DFT results

In experiments on RuAl (Pm-3m), the bulk modulus is 208 GPa (polycrystal, experimental column of Table 8). At the r²SCAN level, B2 ruthenium aluminide (Pm-3m, #221) shows a bulk modulus of 222 GPa.